Computed values

crystal  space group  case  functional  remark  result  expt.
CdTlF6  P-1  -  r2SCAN+D3(BJ)+SOC  -  electronic density of states near the Fermi level (within about 0.2 eV) 0.550 states/eV per atom  -
MgO (magnesium oxide)  P4₂/mnm, #136  -  BEEF-vdW  -  calculated minimum vertical band gap 3.532 eV  MgO (Fm-3m): band gap = 7.8 eV (direct)
B₆AsP₃Sb₂  P1, #1  -  r²SCAN  -  unit cell dimension a 5.887 Å; unit-cell parameter b 5.888 Å; c lattice constant 5.897 Å; theoretical density 4.741 g/cm3; average distance from each atom to its closest neighbor 2.014 Å  -
Mg2HgZn2S5  R3m  -  HSE  -  calculated VBM–CBM gap 2.12 eV  -
PdNiGe  P4/nmm  +0.5% uniaxial strain along [001]  rMS-RPBEl  -  atomic volume 13.4 Å^3/atom  -
tetragonal lanthanum vanadate  I4₁/amd, #141  -  vdW-DF-cx  -  atomic volume 15.2 Å^3/atom  LaVO4 (P21/c): volume = 13.91 Å³/atom (diffraction)
CdPbF6  R-3  on the lattice of MgPbF6  DD-r2SCANH  -  calculated minimum vertical band gap 6.867 eV  -
Lu₂PdAl₆  P-3m1, #164  -  r²SCAN  -  electrical resistivity at 300 K 28.9 μΩ cm  -
V₃S₂Se₃Te  Cm, #8  -  rVV10  -  electronic density of states near the Fermi level (within about 0.4 eV) 0.508 states/eV per atom; spin polarisation near the Fermi level -31.95 %; maximum atom-resolved spin moment 0.785 μB  -
SrLaFe₂O₆  Fm-3m, #225  -  HSE  -  compression modulus 184 GPa  -
MgInCu  P4/nmm, #129  -  HISS+SOC  doubtful  electronic density of states near the Fermi level (within about 0.2 eV) 0.276 states/eV per atom  -
LaIr  R-3m  -  r²SCAN  -  theoretical density 8.883 g/cm3; average distance from each atom to its closest neighbor 2.821 Å; unit cell dimension a 4.367 Å; c lattice constant 22.48 Å; average nearest-neighbor distance at the 3-coordinate Ir site 2.522 Å  -
Co₃Ag₂Cu  C2/m, #12  on the lattice of Co3Ag2Al  rev-vdW-DF2  -  electronic density of states near the Fermi level (within about 0.2 eV) 0.908 states/eV per atom; spin polarisation near the Fermi level -66.06 %; maximum atom-resolved spin moment 1.664 μB  -
ordered In₀.₄Al₀.₆P₀.₄Sb₀.₆  R3m, #160  -  GGA-PBEsol  -  compression modulus 57 GPa  -
La₃NbO₇  Cmcm, #63  -  GGA-PBEsol  -  softest optical mode frequency at q = 0 (negative if unstable) -47.30 cm⁻¹; average electronic part of the relative permittivity 5.153; isotropically averaged refractive index n(λ → ∞) 2.270  -
ordered Hg₀.₂₅Zn₀.₇₅Te₀.₂₅Se₀.₇₅  Pm, #6  -  r²SCAN  -  atomic volume 25.7 Å^3/atom  -